First-principles data

GGA-PBEsol predicts that Ca2HfVN4 (P2/m) has a volume of 11.6 Å³/atom.
rVV10 predicts that SnS (P21/m) has a volume of 25.6 Å³/atom. Experimentally, SnS (Pnma) has a volume of 24.31 Å³/atom (diffraction).
GGA-PBEsol predicts that Ag2CoSnS4 (I-42m) (+0.8% biaxial strain in the (100) plane) has a volume of 21.4 Å³/atom.
rev-vdW-DF2 predicts that BaFeRhP2 (I-4m2) has a volume of 18.7 Å³/atom.
r2SCAN+SOC predicts that Ta6IrPd (No. 139) has a volume of 17.1 Å³/atom.
PBE0 gives RbAu3Si (No. 160) a volume of 23.6 Å³/atom.
HISS predicts that TiRh5 (No. 65) (-1% uniaxial strain along [001]) has a volume of 13.5 Å³/atom.
r2SCAN+D3(BJ) gives arsenic trifluoride (No. 33) (at 4.5 GPa) a volume of 12.9 Å³/atom.